Simulation summary

LaMoO3 (Pnma, No. 62), temperature: 300 by Boltzmann equation in r²SCAN+U (remark: without scattering by spins) → mean phonon thermal conductivity κph at room temperature calculated using r2SCAN with a Hubbard U correction 5.26 W/mK, lattice thermal conductivity along the least conductive direction at room temperature (BTE, r2SCAN+U) 5.06 W/mK, κ_lat anisotropy ratio (max/min) at room temperature from BTE calculations using r2SCAN with a Hubbard U correction 1.07
Ag2CuGeO4 (C2/m, No. 12), temperature: 300 by Boltzmann equation in r²SCAN+U (remark: without scattering by spins) → mean phonon thermal conductivity κph at room temperature calculated using r2SCAN with a Hubbard U correction 14.71 W/mK, lattice thermal conductivity along the least conductive direction at room temperature (BTE, r2SCAN+U) 7.13 W/mK, κ_lat anisotropy ratio (max/min) at room temperature from BTE calculations using r2SCAN with a Hubbard U correction 2.81
NiTiTeO6 (P42nm, No. 102), temperature: 300 by Boltzmann equation in r²SCAN+U (remark: without scattering by spins) → mean phonon thermal conductivity κph at room temperature calculated using r2SCAN with a Hubbard U correction 15.65 W/mK, lattice thermal conductivity along the least conductive direction at room temperature (BTE, r2SCAN+U) 15.54 W/mK, κ_lat anisotropy ratio (max/min) at room temperature from BTE calculations using r2SCAN with a Hubbard U correction 1.01
TiV2O4 (Cmmm, No. 65), temperature: 300 by Boltzmann equation in r²SCAN+U (remark: without scattering by spins) → mean phonon thermal conductivity κph at room temperature calculated using r2SCAN with a Hubbard U correction 12.47 W/mK, lattice thermal conductivity along the least conductive direction at room temperature (BTE, r2SCAN+U) 8.21 W/mK, κ_lat anisotropy ratio (max/min) at room temperature from BTE calculations using r2SCAN with a Hubbard U correction 2.38
NiAsO3 (P-31m), temperature: 300 by Boltzmann equation in r²SCAN+U (remark: without scattering by spins) → mean phonon thermal conductivity κph at room temperature calculated using r2SCAN with a Hubbard U correction 19.06 W/mK, lattice thermal conductivity along the least conductive direction at room temperature (BTE, r2SCAN+U) 14.72 W/mK, κ_lat anisotropy ratio (max/min) at room temperature from BTE calculations using r2SCAN with a Hubbard U correction 1.44
AlCrW2O8 (Cm), temperature: 300 by Boltzmann equation in r²SCAN+U (remark: without scattering by spins) → mean phonon thermal conductivity κph at room temperature calculated using r2SCAN with a Hubbard U correction 18.02 W/mK, lattice thermal conductivity along the least conductive direction at room temperature (BTE, r2SCAN+U) 14.88 W/mK, κ_lat anisotropy ratio (max/min) at room temperature from BTE calculations using r2SCAN with a Hubbard U correction 1.58
normal spinel CoGa2O4, temperature: 300 by Boltzmann equation in r²SCAN+U (remark: without scattering by spins) → mean phonon thermal conductivity κph at room temperature calculated using r2SCAN with a Hubbard U correction 24.2 W/mK, lattice thermal conductivity along the least conductive direction at room temperature (BTE, r2SCAN+U) 24.18 W/mK, κ_lat anisotropy ratio (max/min) at room temperature from BTE calculations using r2SCAN with a Hubbard U correction 1.00; vs expt.: thermal conductivity = 13.4 W/(m K) (spinel, single crystal, 298 K)
NiFe2O4 (P4122), temperature: 300 by Boltzmann equation in r²SCAN+U (remark: without scattering by spins) → mean phonon thermal conductivity κph at room temperature calculated using r2SCAN with a Hubbard U correction 27.0 W/mK, lattice thermal conductivity along the least conductive direction at room temperature (BTE, r2SCAN+U) 26.34 W/mK, κ_lat anisotropy ratio (max/min) at room temperature from BTE calculations using r2SCAN with a Hubbard U correction 1.08; vs expt.: NiFe2O4 (Fd-3m): thermal conductivity = 12.3 W/(m K) (polycrystal, 93.3% dense, 300 K, laser flash diffusivity)
Cu2Mg(PO4)2 (P21/c), temperature: 300 by Boltzmann equation in r²SCAN+U (remark: without scattering by spins) → mean phonon thermal conductivity κph at room temperature calculated using r2SCAN with a Hubbard U correction 2.31 W/mK, lattice thermal conductivity along the least conductive direction at room temperature (BTE, r2SCAN+U) 1.97 W/mK, κ_lat anisotropy ratio (max/min) at room temperature from BTE calculations using r2SCAN with a Hubbard U correction 1.36
TmVO4 (I41/amd, No. 141), temperature: 300 by Boltzmann equation in r²SCAN+U → mean phonon thermal conductivity κph at room temperature calculated using r2SCAN with a Hubbard U correction 7.42 W/mK, lattice thermal conductivity along the least conductive direction at room temperature (BTE, r2SCAN+U) 6.95 W/mK, κ_lat anisotropy ratio (max/min) at room temperature from BTE calculations using r2SCAN with a Hubbard U correction 1.21, mean phonon Γ/ω at room temperature (r2SCAN+U BTE) 2.21 %, coherence fraction κC/κL at room temperature (r2SCAN+U, BTE) 4.94 %
rhodochrosite (MnCO3), temperature: 300 by Boltzmann equation in r²SCAN+U (remark: without scattering by spins) → mean phonon thermal conductivity κph at room temperature calculated using r2SCAN with a Hubbard U correction 6.65 W/mK, lattice thermal conductivity along the least conductive direction at room temperature (BTE, r2SCAN+U) 6.53 W/mK, κ_lat anisotropy ratio (max/min) at room temperature from BTE calculations using r2SCAN with a Hubbard U correction 1.03; vs expt.: thermal conductivity = 3.85 W/(m K) (polycrystal, 97% dense, 304 K, measured on a machined disk)
ZrWO4 (P2/c, No. 13), temperature: 300 by Boltzmann equation in r²SCAN+U (remark: without scattering by spins) → mean phonon thermal conductivity κph at room temperature calculated using r2SCAN with a Hubbard U correction 12.7 W/mK, lattice thermal conductivity along the least conductive direction at room temperature (BTE, r2SCAN+U) 9.83 W/mK, κ_lat anisotropy ratio (max/min) at room temperature from BTE calculations using r2SCAN with a Hubbard U correction 1.67
SnV6O12 (P-1), temperature: 300 by Boltzmann equation in r²SCAN+U (remark: without scattering by spins) → mean phonon thermal conductivity κph at room temperature calculated using r2SCAN with a Hubbard U correction 4.70 W/mK, lattice thermal conductivity along the least conductive direction at room temperature (BTE, r2SCAN+U) 4.05 W/mK, κ_lat anisotropy ratio (max/min) at room temperature from BTE calculations using r2SCAN with a Hubbard U correction 1.28
ZnMnTeO6 (P42nm, No. 102), temperature: 300 by Boltzmann equation in r²SCAN+U (remark: without scattering by spins) → mean phonon thermal conductivity κph at room temperature calculated using r2SCAN with a Hubbard U correction 15.72 W/mK, lattice thermal conductivity along the least conductive direction at room temperature (BTE, r2SCAN+U) 15.28 W/mK, κ_lat anisotropy ratio (max/min) at room temperature from BTE calculations using r2SCAN with a Hubbard U correction 1.09
Ni5O8 (R-3m, No. 166), temperature: 300 by Boltzmann equation in r²SCAN+U (remark: without scattering by spins) → mean phonon thermal conductivity κph at room temperature calculated using r2SCAN with a Hubbard U correction 30.21 W/mK, lattice thermal conductivity along the least conductive direction at room temperature (BTE, r2SCAN+U) 12.63 W/mK, κ_lat anisotropy ratio (max/min) at room temperature from BTE calculations using r2SCAN with a Hubbard U correction 3.09
Sc2VO4 (C2/m, No. 12), temperature: 300 by Boltzmann equation in r²SCAN+U (remark: without scattering by spins) → mean phonon thermal conductivity κph at room temperature calculated using r2SCAN with a Hubbard U correction 16.85 W/mK, lattice thermal conductivity along the least conductive direction at room temperature (BTE, r2SCAN+U) 13.04 W/mK, κ_lat anisotropy ratio (max/min) at room temperature from BTE calculations using r2SCAN with a Hubbard U correction 1.56
Co2Ge3O8 (Pmn21, No. 31), temperature: 300 by Boltzmann equation in r²SCAN+U (remark: without scattering by spins) → mean phonon thermal conductivity κph at room temperature calculated using r2SCAN with a Hubbard U correction 10.86 W/mK, lattice thermal conductivity along the least conductive direction at room temperature (BTE, r2SCAN+U) 7.95 W/mK, κ_lat anisotropy ratio (max/min) at room temperature from BTE calculations using r2SCAN with a Hubbard U correction 1.65
LiVF3 (R3c), temperature: 300 by Boltzmann equation in r²SCAN+U (remark: without scattering by spins) → mean phonon thermal conductivity κph at room temperature calculated using r2SCAN with a Hubbard U correction 3.56 W/mK, lattice thermal conductivity along the least conductive direction at room temperature (BTE, r2SCAN+U) 3.46 W/mK, κ_lat anisotropy ratio (max/min) at room temperature from BTE calculations using r2SCAN with a Hubbard U correction 1.08
Fe2WO6 (P42/mnm), temperature: 300 by Boltzmann equation in r²SCAN+U (remark: without scattering by spins) → mean phonon thermal conductivity κph at room temperature calculated using r2SCAN with a Hubbard U correction 7.37 W/mK, lattice thermal conductivity along the least conductive direction at room temperature (BTE, r2SCAN+U) 6.81 W/mK, κ_lat anisotropy ratio (max/min) at room temperature from BTE calculations using r2SCAN with a Hubbard U correction 1.12
NaTi(HPO4)(PO4) (Pc, No. 7), temperature: 300 by Boltzmann equation in r²SCAN+U → mean phonon thermal conductivity κph at room temperature calculated using r2SCAN with a Hubbard U correction 2.51 W/mK, lattice thermal conductivity along the least conductive direction at room temperature (BTE, r2SCAN+U) 1.76 W/mK, κ_lat anisotropy ratio (max/min) at room temperature from BTE calculations using r2SCAN with a Hubbard U correction 2.04, mean phonon Γ/ω at room temperature (r2SCAN+U BTE) 2.70 %, coherence fraction κC/κL at room temperature (r2SCAN+U, BTE) 24.00 %
YMoO3 (Pnma, No. 62) by Boltzmann equation in r²SCAN+U (remark: without scattering by spins) → mean phonon thermal conductivity κph at room temperature calculated using r2SCAN with a Hubbard U correction 2.00 W/mK